First-principles data

formula; symmetry; system; method; remark; result; experimental value
Sr₂LiIO₆; C2/m, monoclinic; -; r²SCAN; -; "calculated density 5.44 g cm⁻³; energy above the convex hull of competing phases -43 meV atom⁻¹; atomization energy per atom 4.38 eV per atom"; -
Hf₄Sc₂Si₃; I4/mcm, tetragonal; -; r²SCAN; -; enthalpy of formation -0.70 eV per atom; -
SnLa₃BaSb(001); P4/nmm, tetragonal; -; GGA-PBE; -; work function 1.73 eV; -
Tl5GaS4; P-1; -; optB86b-vdW; -; calculated VBM–CBM gap 1.06 eV; -
InCo₂Zr₂; P4/mbm, tetragonal; -; r²SCAN; -; "maximum local magnetic moment 1.40 Bohr magnetons; magnetisation μ0M 0.00 T; absolute DOS spin polarization at EF 0.0 %; E(lowest non-FM order) − E(FM) -32 meV per magnetic atom"; -
Sm3ReO8; P21/c; -; r²SCAN; -; volume 12.8 Å^3/atom; volume = 12.89 Å³/atom (diffraction)
MgZn2-type Mg₂Ba; -; -; r²SCAN; -; volume 33.9 Å^3/atom; volume = 34.16 Å³/atom (diffraction)
CoSbS; P21/c; -; r2SCAN+rVV10; -; "calculated density 7.00 g cm⁻³; energy above the convex hull of competing phases 16 meV atom⁻¹; atomization energy per atom 4.01 eV per atom; total density of states (TDOS) at EF 0.05 per eV per atom"; CoSbS (paracostibite, Pbca): density = 6.9 g/cm³ (natural mineral, measured density)
half-Heusler lanthanum platinum bismuthide; -; -; r2SCAN+rVV10; -; "calculated density 10.96 g cm⁻³; energy above the convex hull of competing phases -56 meV atom⁻¹; atomization energy per atom 5.45 eV per atom; total density of states (TDOS) at EF 0.00 per eV per atom"; -
TmPdAs; Pnma; -; r²SCAN; -; volume 18.5 Å^3/atom; -
TlNO₂ (thallium(I) nitrite); Amm2, orthorhombic; (011) face; r2SCAN+rVV10; may be polar; surface formation energy 0.36 J m-2; -
ReNbO₆(001); P2₁, monoclinic; -; band alignment in G0W0 (on r2SCAN's bands); -; "G₀W₀ ionisation potential (IP) 8.58 eV; EA (G0W0, most stable surface) 5.87 eV"; -